Simulation summary

ClCs₂F₅FeNa (No. 107) was studied in PBEsol, where its magnetization M equals 0.50 μB/atom.

Within PBEsol, Ag₂CdGeSe₃Te (No. 8) (ε_[100] = -0.5%, uniaxial) is found to have a V/N of 26.9 Å^3/atom.

Within HSE06, AlInMgSe₄ (No. 82) is found to have a ΔEf of -1.02 eV/atom.

TaTiW₂ (No. 131) was studied in HSE06 (remark: doubtful: it includes the strain energy of another functional's geometry), where its ΔEf equals 0.05 eV/atom.

Within MS2, Au₂CCoMg (No. 123) (lattice fixed to that of MgRh₂CoC) is found to have a magnetization M of 0.28 μB/atom.

Fe3Ni2 (P4/mmm) (+1.6% uniaxial strain along [100]) was studied in MACE-MPA-0 (machine-learned potential), where its V/N equals 11.6 Å^3/atom.

cubic monocalcium silicate perovskite (No. 221) was studied in PBEsol, where its V/N equals 9.1 Å^3/atom. When CaSiO3 (P-1) is measured, the volume is 13.26 Å³/atom (diffraction).

As₃Ga₂In₄P₃ (No. 115) was studied in TPSSh, where its calculated smallest valence-to-conduction band gap at the same k-point equals 0.880 eV.